monoclinic Cu3Mn2Na8O10 (space group #8) by r²SCAN -> magnetization M 0.48 Bohr magnetons per atom
rhombohedral CGeSi2 (space group #160), +4.5% (0001) biaxial strain by GFN1-xTB (tight binding) -> DOS near EF (about ±0.2 eV) 0.119 states/eV per atom, ΔE vs. the undeformed cell 37.05 meV atom⁻¹, mean in-plane stress σ∥ (positive = tensile) 7.101 GPa
fluorite-type PtSn2 by GGA-PBEsol -> c44 23.67 GPa, ν (Hill average) 0.383, longitudinal sound velocity vl (polycrystalline) 3.646 km s⁻¹, transverse sound velocity vt of the polycrystalline aggregate 1.586 km s⁻¹, Debye temperature from elastic constants 189.2 K
trigonal ordered Ge0.625Si0.375 (space group #156), ε_[1-100] = +0.8%, uniaxial by GFN1-xTB (tight binding) -> average volume per atom 23.5 Å^3/atom
monoclinic ordered ScGa0.5Al0.5O3 (space group #8), ε_[010] = -2%, uniaxial by r2SCAN+D3(BJ)-ATM -> average volume per atom 10.8 Å^3/atom
double perovskite Ba2CoO6W by r²SCAN -> DOS near EF (about ±0.2 eV) 0.481 states/eV per atom, degree of spin polarisation around EF -100 %, maximum site-projected spin moment 2.695 Bohr magnetons; vs expt.: ordered moment = 2 μB (cubic double perovskite, rock-salt ordered, powder, for Co, 2 K, neutron diffraction)
trigonal CrFeSb2 (space group #164) by GGA-PBEsol -> DOS near EF (about ±0.2 eV) 0.793 states/eV per atom, avg. Fermi velocity vF 3.030 10⁵ m/s, degree of spin polarisation around EF 56.15 %, maximum site-projected spin moment 2.456 Bohr magnetons
ZrWSi2 (space group P-6m2) by DFT-LDA -> DOS near EF (about ±0.2 eV) 0.732 states/eV per atom, avg. Fermi velocity vF 4.118 10⁵ m/s
LaPd2Ga3 (space group P6/mmm), -1.2% biaxial strain in the (10-10) plane by r²SCAN -> calculated energy gap 0.00 eV
orthorhombic CrNbTe4 (space group #65) by r²SCAN -> DOS near EF (about ±0.2 eV) 0.432 states/eV per atom, degree of spin polarisation around EF 42.24 %, maximum site-projected spin moment 3.019 Bohr magnetons
hexagonal Fe6NiPt (space group #187) by GGA-PBEsol -> calculated density 11.32 g/cc, average nearest-neighbor distance 2.411 angstrom, unit-cell edge length a 5.008 angstrom, lattice constant c 3.977 angstrom, avg. NN distance at the Fe site (12 neighbors) 2.476 angstrom
Ge2Sc2Te5 (space group P-3m1) by rVV10 -> E_f -0.67 eV/atom